Al2O4Zn spinel; PBEsol (remark: without LO-TO splitting); highest Γ-point phonon frequency 754 cm⁻¹ [observed: highest zone-centre phonon 758 cm⁻¹ (single crystal, Raman)]